DFT results

## YPd₆Al (space group P4/mmm)
DFT-r2SCAN results
300 K lattice-scattering resistivity in the basal plane: 28.46 micro-ohm cm
c-axis electron-phonon resistivity at 300 K: 19.86 micro-ohm cm
λe-ph: 0.354
electron MFP at 300 K: 9.035 nm

## BaY₃Al₈ (space group P3m1)
DFT-r2SCAN results
300 K lattice-scattering resistivity in the basal plane: 54.34 micro-ohm cm
c-axis electron-phonon resistivity at 300 K: 40.71 micro-ohm cm
λe-ph: 0.495
electron MFP at 300 K: 4.474 nm

## NbAl (space group P6₃/mmc)
DFT-r2SCAN results
300 K lattice-scattering resistivity in the basal plane: 14.81 micro-ohm cm
c-axis electron-phonon resistivity at 300 K: 28.83 micro-ohm cm
λe-ph: 0.502
electron MFP at 300 K: 7.340 nm

## Nb₄Ti₃Mo₂ (space group P3̄m1), lattice parameters set to Nb₄W₃Mo₂ values
DFT-PBEsol results
remark: doubtful
300 K lattice-scattering resistivity in the basal plane: 59.42 micro-ohm cm
c-axis electron-phonon resistivity at 300 K: 51.73 micro-ohm cm
λe-ph: 1.250
electron MFP at 300 K: 1.439 nm

## ScMo₂Al₄ (space group I4/mmm)
DFT-r2SCAN results
300 K lattice-scattering resistivity in the basal plane: 16.95 micro-ohm cm
c-axis electron-phonon resistivity at 300 K: 28.72 micro-ohm cm
λe-ph: 0.251
electron MFP at 300 K: 8.974 nm

## La₂NiSi (space group R3m), lattice parameters set to La₂NiGa values
DFT-r2SCAN results
300 K lattice-scattering resistivity in the basal plane: 98.62 micro-ohm cm
c-axis electron-phonon resistivity at 300 K: 91.60 micro-ohm cm
λe-ph: 0.405
electron MFP at 300 K: 3.743 nm

## HfTiGa₂ (space group P4/mmm)
DFT-PBEsol results
300 K lattice-scattering resistivity in the basal plane: 15.21 micro-ohm cm
c-axis electron-phonon resistivity at 300 K: 33.15 micro-ohm cm
λe-ph: 0.479
electron MFP at 300 K: 5.661 nm

## MgY2Al7 (space group P-4m2)
DFT-r2SCAN results
300 K lattice-scattering resistivity in the basal plane: 41.50 micro-ohm cm
c-axis electron-phonon resistivity at 300 K: 34.22 micro-ohm cm
λe-ph: 0.554
electron MFP at 300 K: 5.088 nm

## BaCaRh₂Ge₂ (space group P4mm)
DFT-r2SCAN results
300 K lattice-scattering resistivity in the basal plane: 51.26 micro-ohm cm
c-axis electron-phonon resistivity at 300 K: 33.94 micro-ohm cm
λe-ph: 0.285
electron MFP at 300 K: 6.531 nm

## NbVInC (space group P3̄m1)
DFT-r2SCAN results
300 K lattice-scattering resistivity in the basal plane: 41.64 micro-ohm cm
c-axis electron-phonon resistivity at 300 K: 146.5 micro-ohm cm
λe-ph: 0.567
electron MFP at 300 K: 3.206 nm

## Ti₃MoGe₂ (space group P4/mmm)
DFT-PBEsol results
remark: doubtful: differences from other cells or methods may come from unequal k-meshes, smearings or other settings
300 K lattice-scattering resistivity in the basal plane: 83.45 micro-ohm cm
c-axis electron-phonon resistivity at 300 K: 48.04 micro-ohm cm
λe-ph: 0.596
electron MFP at 300 K: 2.506 nm

## Ti₃NbC₂N₂ (space group P4mm)
DFT-PBEsol results
remark: doubtful
300 K lattice-scattering resistivity in the basal plane: 19.80 micro-ohm cm
c-axis electron-phonon resistivity at 300 K: 30.76 micro-ohm cm
λe-ph: 0.700

## Sc4Ir2Cu (space group R-3m)
DFT-r2SCAN results
300 K lattice-scattering resistivity in the basal plane: 21.58 micro-ohm cm
c-axis electron-phonon resistivity at 300 K: 24.70 micro-ohm cm
λe-ph: 0.331
electron MFP at 300 K: 6.213 nm

## TiTa₂WN₄ (space group P3m1)
DFT-PBEsol results
remark: doubtful
300 K lattice-scattering resistivity in the basal plane: 40.15 micro-ohm cm
c-axis electron-phonon resistivity at 300 K: 365.6 micro-ohm cm
λe-ph: 0.180
electron MFP at 300 K: 8.028 nm

## Sc₄ZrRh (space group P4/mmm)
DFT-r2SCAN results
300 K lattice-scattering resistivity in the basal plane: 62.98 micro-ohm cm
c-axis electron-phonon resistivity at 300 K: 154.9 micro-ohm cm
λe-ph: 0.604
electron MFP at 300 K: 2.339 nm

## Co₂NiSi₆ (space group P3̄m1)
DFT-r2SCAN results
300 K lattice-scattering resistivity in the basal plane: 7.355 micro-ohm cm
c-axis electron-phonon resistivity at 300 K: 9.891 micro-ohm cm
λe-ph: 0.275
electron MFP at 300 K: 16.76 nm

## delafossite PdCoO₂ (space group R3̄m), at p = 5 GPa
DFT-PBEsol results
300 K lattice-scattering resistivity in the basal plane: 2.558 micro-ohm cm
c-axis electron-phonon resistivity at 300 K: 522.3 micro-ohm cm
λe-ph: 0.049
electron MFP at 300 K: 55.42 nm
measured: PdCoO2 (R-3m) at ambient pressure: resistivity = 1070 μΩ cm (single crystal, along c, 300 K); PdCoO2 (R-3m) at ambient pressure: resistivity = 3.65 μΩ cm (in the basal plane, 300 K, four top contacts)

## MoAl₂ (space group Pmmn)
DFT-PBEsol results
300 K lattice-scattering resistivity in the basal plane: 8.591 micro-ohm cm
c-axis electron-phonon resistivity at 300 K: 79.83 micro-ohm cm
λe-ph: 0.332
electron MFP at 300 K: 11.19 nm
measured: MoAl2 (phase not stated): resistivity = 241 μΩ cm (293 K)

## TiAs (space group P6₃/mmc)
DFT-PBEsol results
300 K lattice-scattering resistivity in the basal plane: 30.36 micro-ohm cm
c-axis electron-phonon resistivity at 300 K: 36.29 micro-ohm cm
λe-ph: 0.166
electron MFP at 300 K: 8.128 nm

## Zr₂InN (space group R3m)
DFT-r2SCAN results
300 K lattice-scattering resistivity in the basal plane: 25.47 micro-ohm cm
c-axis electron-phonon resistivity at 300 K: 63.53 micro-ohm cm
λe-ph: 0.391
electron MFP at 300 K: 5.816 nm

## La₂Rh₃Ge (space group R3̄m)
DFT-r2SCAN results
300 K lattice-scattering resistivity in the basal plane: 35.76 micro-ohm cm
c-axis electron-phonon resistivity at 300 K: 21.18 micro-ohm cm
λe-ph: 0.491
electron MFP at 300 K: 5.184 nm

## TiGaAl (space group P4/nmm)
DFT-r2SCAN results
300 K lattice-scattering resistivity in the basal plane: 33.01 micro-ohm cm
c-axis electron-phonon resistivity at 300 K: 27.88 micro-ohm cm
λe-ph: 0.380
electron MFP at 300 K: 6.073 nm

## RhIr4Al5 (space group P4/mmm)
DFT-r2SCAN results
300 K lattice-scattering resistivity in the basal plane: 4.174 micro-ohm cm
c-axis electron-phonon resistivity at 300 K: 4.313 micro-ohm cm
λe-ph: 0.106
electron MFP at 300 K: 96.21 nm

## LaNi₂P₂ (space group I4/mmm), at p = 2.5 GPa
DFT-r2SCAN results
300 K lattice-scattering resistivity in the basal plane: 32.59 micro-ohm cm
c-axis electron-phonon resistivity at 300 K: 19.96 micro-ohm cm
λe-ph: 0.401
electron MFP at 300 K: 6.868 nm
measured: LaNi2P2 (I4/mmm) at ambient pressure: resistivity = 152 μΩ cm (polycrystal, 300 K, four-probe ac)

## MgZr₂Rh₃ (space group P4/mmm)
DFT-r2SCAN results
remark: doubtful
300 K lattice-scattering resistivity in the basal plane: 20.99 micro-ohm cm
c-axis electron-phonon resistivity at 300 K: 50.60 micro-ohm cm
λe-ph: 0.488
electron MFP at 300 K: 8.116 nm

## SrAuZn₂Ge (space group I4mm), lattice parameters set to CaAuZn₂Ge values
DFT-PBEsol results
300 K lattice-scattering resistivity in the basal plane: 13.58 micro-ohm cm
c-axis electron-phonon resistivity at 300 K: 8.183 micro-ohm cm
λe-ph: 0.285
electron MFP at 300 K: 13.45 nm

## Ti₂NbAl₃ (space group P6̄m2)
DFT-r2SCAN results
300 K lattice-scattering resistivity in the basal plane: 35.38 micro-ohm cm
c-axis electron-phonon resistivity at 300 K: 147.0 micro-ohm cm
λe-ph: 0.854
electron MFP at 300 K: 2.432 nm

## Ca2AuPd (space group P4/mmm)
DFT-r2SCAN results
300 K lattice-scattering resistivity in the basal plane: 11.50 micro-ohm cm
c-axis electron-phonon resistivity at 300 K: 10.16 micro-ohm cm
λe-ph: 0.276
electron MFP at 300 K: 14.00 nm

## Nb2Cu (space group P4/nmm)
DFT-PBEsol results
300 K lattice-scattering resistivity in the basal plane: 22.45 micro-ohm cm
c-axis electron-phonon resistivity at 300 K: 33.99 micro-ohm cm
λe-ph: 0.615
electron MFP at 300 K: 4.946 nm

## Ru₂Pt (space group P6₃/mmc)
DFT-r2SCAN results
300 K lattice-scattering resistivity in the basal plane: 12.79 micro-ohm cm
c-axis electron-phonon resistivity at 300 K: 16.54 micro-ohm cm
λe-ph: 0.605
electron MFP at 300 K: 4.286 nm

## V₂WRh (space group P4/mmm)
DFT-r2SCAN results
remark: doubtful
300 K lattice-scattering resistivity in the basal plane: 78.63 micro-ohm cm
c-axis electron-phonon resistivity at 300 K: 95.44 micro-ohm cm
λe-ph: 1.493
electron MFP at 300 K: 1.465 nm

## HfNiGe (space group P63mc)
DFT-r2SCAN results
remark: doubtful
300 K lattice-scattering resistivity in the basal plane: 30.61 micro-ohm cm
c-axis electron-phonon resistivity at 300 K: 91.25 micro-ohm cm
λe-ph: 0.175
electron MFP at 300 K: 38.76 nm